DFT results

We ran BEEF-vdW on GaAlNi2Ca (I-4m2) and found that its average volume per atom is 17.1 Å3/atom. When In5N2As2Sb (R3m) (-2% uniaxial strain along [0001]) is calculated with SOGGA, the average volume per atom is 23.3 Å3/atom. When CsB3S5 (P1) (+1.5% strain applied along the [100] axis) is calculated with r2SCAN, the average volume per atom is 23.9 Å3/atom. We ran GAM on Ga4In3Sb3As4 (R3m) (external pressure of 1.5 GPa) and found that its average volume per atom is 29.4 Å3/atom. We ran PET-MAD-S 1.6 (machine-learned potential) on mercuric selenide (P3_221) (+2.4% strain applied along the [1-100] axis) and found that its average volume per atom is 28.4 Å3/atom. In experiments on unstrained HgSe (F-43m), the volume is 28.07 Å³/atom (diffraction). When Al5Ni3 (C2/m) (+1.5% isotropic strain within the (001) plane) is calculated with EAM (force field), the average volume per atom is 13.1 Å3/atom. When α-manganese dioxide is calculated with r2SCAN (remark: not the ground state), the average volume per atom is 11.3 Å3/atom. In experiments on it, the volume is 11.43 Å³/atom (diffraction). When CrRu2TaN4 (R3m) is calculated with BEEF-vdW, the average volume per atom is 10.3 Å3/atom.